Calculated properties

## Pt2GeSi (space group P21/m, No. 11)
MACE-MPA-0 (machine-learned potential) results
lowest optical phonon at the zone centre (negative if imaginary): 29.88 cm⁻¹

## cinnabar cadmium(II) telluride (space group P3121, No. 152)
optB86b-vdW results
remark: doubtful: it includes the strain energy of another functional's geometry
energy relative to the rocksalt structure: -32.18 meV/atom

## CoNi3Si8 (space group C2/m, No. 12)
GGA-PBEsol results
lattice constant a: 12.55 Å
lattice constant b: 3.792 Å
lattice constant c: 6.545 Å
density: 4.976 g/cm³
mean distance to the nearest neighbour: 2.300 Å
β of the conventional cell: 100.1 °

## tetragonal barium metatitanate, -1% uniaxial strain along [100]
GGA-PBEsol results
theoretical smallest direct gap: 2.237 eV
lab value: unstrained BaTiO3 (P4mm): smallest direct gap = 3.05 eV (298 K, optical absorption)

## InAl2As3 (space group P3m1, No. 156)
GW (G₀W₀@PBE) results
theoretical band gap: 1.34 eV

## Fe4CoO5 (space group I4/mmm, No. 139), +4.5% shear strain between [110] and [001]
AM05 results
magnetic moment: 1.90 μB/atom

## Cs6CuZnCl10 (space group I-42m, No. 121)
GGA-PBEsol results
remark: doubtful
density of states within about 0.4 eV of the Fermi level: 0.265 states/eV per atom
spin polarisation near the Fermi level: -58.68 %

## Ge2Sn3SiN8 (space group Pm), +1.5% biaxial strain in the (100) plane, other dimensions held
GGA-PBE results
electron effective mass: 0.16 m_e

## ditantalum pentoxide (space group Pmm2, No. 25), +3.6% biaxial strain in the (001) plane, other dimensions held
GGA-PBEsol results
electron effective mass: 0.55 m_e

## Y2Al3BN6 (space group Cm), at 1.5 GPa
GGA-PBE results
electron effective mass: 0.49 m_e

## NbWTe4 (space group Cm, No. 8)
SCAN results
density of states within about 0.2 eV of the Fermi level: 0.486 states/eV per atom

## boron nitride (space group P-6m2, No. 187), +1.5% biaxial strain in the (0001) plane
r2SCAN+rVV10 results
electron effective mass: 0.83 m_e

## W4FeNiB4 (space group C2/m), +3% biaxial strain in the (100) plane
LDA results
density of states within about 0.2 eV of the Fermi level: 0.410 states/eV per atom

## Sb2WO6 (space group Aea2, No. 41)
rSCAN results
remark: doubtful: it relaxed to a cell whose proportions differ from the given one's by over 8%
electron effective mass: 1.48 m_e

## ScLa2InO6 (space group R3, No. 146)
LDA results
volume: 13.4 Å³/atom

## AgGaOSe (space group R3m, No. 160)
MACE-MPA-0 (machine-learned potential) results
remark: without LO-TO splitting
highest zone-center phonon: 325 cm-1

## NiPt (space group Pm-3m, No. 221)
AM05 results
volume: 12.7 Å³/atom

## orthorhombic stannous sulfide (space group Pnma, No. 62)
revPBE results
theoretical smallest direct gap: 0.923 eV
lab value: smallest direct gap = 1.3 eV (orthorhombic, approximate)

## Sc2HfO5 (space group Cmc21, No. 36), -1.2% uniaxial strain along [100]
WC results
remark: doubtful
hole mass (harmonic mean over directions): 1.191 m_e

## Ge4SSe2Te (space group Cm, No. 8)
GGA-PBE results
formation energy: -0.21 eV/atom

## zirconium(IV) silicate (space group F-43m, No. 216)
LDA results
remark: doubtful
hole mass (harmonic mean over directions): 1.968 m_e

## K4AgCl5 (space group Immm)
PW91 results
volume: 29.3 Å³/atom

## Na2PbNP (space group P4/mmm, No. 123)
PET-OMat-S (machine-learned potential) results
shear modulus (Hill average): 21.78 GPa
Young's modulus (Hill average): 55.15 GPa
elastic constant C11: 81.66 GPa
elastic constant C12: 3.61 GPa
elastic constant C13: 22.98 GPa
elastic constant C33: 98.34 GPa

## Sn3Ge3N8 (space group R-3m, No. 166), +0.75% biaxial strain in the (0001) plane
GGA-PBEsol results
theoretical smallest direct gap: 0.859 eV

## PbTiCSe (space group P3m1, No. 156)
rev-vdW-DF2 results
formation energy: 0.01 eV/atom

## cobaltous iodide, 2D sheet
PW91 results
density of states within about 0.2 eV of the Fermi level: 0.818 states/eV per atom
spin polarisation near the Fermi level: 99.91 %
largest spin moment on one atom: 0.898 μB

## Al3As2Sb (space group P3m1, No. 156)
LDA results
remark: doubtful
electron effective mass: 0.34 m_e

## BaSr3F8 (space group C2/m)
PBE+D3 results
volume: 17.7 Å³/atom

## ε-FeSi-type nickel monosilicide, -1.2% uniaxial strain along [001]
GGA-PBEsol results
volume: 11.1 Å³/atom
lab value: unstrained NiSi (Pnma): volume = 12.10 Å³/atom (diffraction)

## 2H-gallium monoarsenide
GW (G₀W₀@PBEsol) results
theoretical smallest direct gap: 1.246 eV
lab value: GaAs (F-43m): band gap = 1.43 eV (bulk)

## PbBrI (space group R3m), +1.2% biaxial strain in the (0001) plane
optB88-vdW results
theoretical smallest direct gap: 2.414 eV

## SrAl2HfO6 (space group Imm2, No. 44)
GGA-PBEsol results
theoretical band gap: 4.12 eV